| Crystal | Symmetry | Case | Method | Remark | Calculated smallest direct gap [eV] | experimental value |
|---|---|---|---|---|---|---|
| indium aluminum nitride InAl3N4 | P3m1, No. 156 | - | GW (G0W0@PBE) | - | 2.587 | - |
| indium aluminum oxide InAlO3 | I4/mcm, No. 140 | - | revPBE | - | 0.848 | - |
| AlB2N3 | Cmc2_1, No. 36 | 16 GPa | optB88-vdW | - | 4.646 | - |
| HfSSe | - | sheet | PBEsol | - | 1.533 | - |
| monoclinic GaAlO3 | C2/m, No. 12 | - | HSE06@PBE | - | 5.360 | GaAlO3 (alloy, R-3c): band gap = 6.45 eV (film, XPS energy-loss onset) |
| indium gallium phosphide In2GaP3 | P3m1, No. 156 | - | HSE06 | - | 1.393 | - |
| rubidium tantalum oxide RbTaO3 | Amm2, No. 38 | - | WC | - | 3.026 | - |
| scandium indium nitride ScInN2 | P3m1, No. 156 | - | PBE | - | 1.369 | - |
| tungsten molybdenum oxide W3MoO12 | Pmm2, No. 25 | -2.4% (001) biaxial strain, out-of-plane dimension fixed | HSE06@PBE | - | 1.993 | - |
| In2PAs | P3m1, No. 156 | - | RPBE | doubtful: the gap is so narrow that the bands may be crossed or inverted | 0.029 | - |
| HfSi5N8 | I-4, No. 82 | - | HSE06@PBE | - | 4.864 | - |
| lithium copper indium telluride LiCuIn2Te4 | I-4, No. 82 | - | HSE06 | - | 1.505 | - |
| Li5PS4Cl2 | Amm2, No. 38 | - | HSE06 | - | 4.042 | - |
| HfSn2SiO8 | Cmmm, No. 65 | +3% isotropic strain within the (001) plane | revPBE | - | 2.014 | - |
| SiGe | P63/mmc | +2.4% uniaxial strain along [11-20], other dimensions held | PBE0@PBE | - | 1.632 | - |
| Ba2SrHf3O9 | Amm2 | on the lattice of Ba2SrTi3O9 | TPSS | - | 3.928 | - |
| magnesium zinc oxide Mg5ZnO6 | C2/m, No. 12 | - | HSE06@PBE | - | 5.769 | - |
| strontium sulfide SrS | Fm-3m, No. 225 | using the SrSe cell parameters | HSE06@PBE | - | 3.930 | unstrained SrS (NaCl type, Fm-3m): smallest direct gap = 4.83 eV (single crystal, 2 K, direct gap at X point) |
| magnesium zinc oxide Mg3ZnO4 | P4/mmm, No. 123 | - | GW (G0W0@PBE) | - | 5.678 | - |
| Al2SbAs | P-4m2, No. 115 | - | HSE06@PBE | - | 1.449 | - |
| Al2PAs | P3m1 | - | HSE06 | - | 2.559 | - |
| gallium indium nitride GaInN2 | P3m1, No. 156 | - | HSE03 | - | 1.213 | In0.5Ga0.5N (alloy, wurtzite, P63mc): band gap = 1.75 eV (film, 295 K, optical absorption) |
| GeTe | - | sheet | r2SCAN | - | 0.978 | - |
| potassium lithium zinc sulfide KLiZnS2 | I-4m2, No. 119 | - | HSE06@PBE | - | 3.738 | - |